HSE06+D3 predicts that In2Te3 [Imm2, no. 44] has a static k value of 12.6. Measurements on In2Te3 (α, F-43m) find a static permittivity of 16.

B3LYP gives rock-salt KBr [Fm-3m, no. 225] a static k value of 5.5. Experimentally, it has a static permittivity of 4.78 (bulk).

revPBE+D3 gives α-SnSe [Pnma] a static k value of 65.0. In experiments on it, the static permittivity is 45 (orthorhombic, distorted NaCl).

r²SCAN, with HSE06's ε∞ gives CoTa2O6 [P42/mnm, no. 136] a static k value of 31.1. Experiment gives it a static permittivity of 29 (ceramic, at microwave frequency).

r²SCAN+rVV10 predicts that baryte (BaSO4) has a static k value of 9.9. Experimentally, BaSO4 (Pnma) has a static permittivity of 12.25 (principal axis II).

DFT-PBE predicts that frankdicksonite (BaF2) has a static k value of 9.1. Experiment gives it a static permittivity of 7.33 (cubic, at 2 MHz).

B3LYP gives MgGa2S4 [C2/c, no. 15] a static k value of 9.7.

r²SCAN+D4 predicts that wurtzite CdSe [P63mc, no. 186] has a static k value of 9.7. Experiment gives it a static permittivity of 10.2 (300 K, for longitudinal acoustic mode).

RPBE predicts that α-TeO2 [P41212, no. 92] has a static k value of 23.8. Measurements on it find a static permittivity of 23.4 (single crystal, 298 K).

PBE0 gives fluorite CdF2 [Fm-3m] a static k value of 8.8. As measured, it has a static permittivity of 8.33 (fluorite, 298 K).

DFT-r2SCAN predicts that Ba5Nb4O15 [P-3m1, no. 164] has a static k value of 69.1. In experiments on it, the static permittivity is 42 (powder, microwave dielectric resonator).

PBE0 gives BaTi5O11 [P21/c, no. 14] a static k value of 49.7. Experimentally, BaTi5O11 (P21/c) has a static permittivity of 41 (ceramic, microwave frequency, hot pressed at 1050 C).

DFT-r2SCAN predicts that cassiterite (SnO2) has a static k value of 11.1. In experiments on it, the static permittivity is 14 (cassiterite, natural mineral grains).

r²SCAN, with HSE06's ε∞ gives double perovskite Ba2GdNbO6 [I4/m, no. 87] (remark: with the DFT code's ε∞) a static k value of 45.3. When it is measured, the static permittivity is 40 (Hakki-Coleman resonator).

RPBE gives CdIn2S4 [Fd-3m] a static k value of 15.0. As measured, CdIn2S4 (Fd-3m) has a static permittivity of 17.

RPBE gives columbite MnNb2O6 a static k value of 31.7. Measurements on it find a static permittivity of 20.9 (ceramic, at 6.8 GHz).

PBE+D3 gives double perovskite La2MgTiO6 a static k value of 32.9. Experiment gives it a static permittivity of 27.6 (complex perovskite, at microwave frequency).

HSE06+D3 predicts that wolframite-type MnMoO4 (remark: D3 may have made this false) has a static k value of 16.5. Experiment gives MnMoO4 (C2/m) a static permittivity of 8.5 (ceramic, microwave frequency).

DFT-PBE predicts that alpha-SnS has a static k value of 29.6. Measurements on it find a static permittivity of 32 (orthorhombic, distorted NaCl).

revPBE+D3 predicts that beta-PbF2 has a static k value of 32.7. Measurements on it find a static permittivity of 29 (fluorite, single crystal, 298 K).

revPBE+D3 gives monoclinic ZnWO4 a static k value of 19.1. Experiment gives it a static permittivity of 15 (microwave permittivity).

DFT-PBEsol predicts that CuB2O4 [I-42d, no. 122] has a static k value of 7.9. Experiment gives it a static permittivity of 5.3 (tetragonal, ceramic, 293 K, terahertz time domain spectroscopy).

PBE+D3 gives Sr2YNbO6 [P21/c] a static k value of 33.2. As measured, it has a static permittivity of 32 (ceramic, microwave frequency).

r²SCAN+D4 predicts that KTP-type RbTiO(AsO4) has a static k value of 19.3.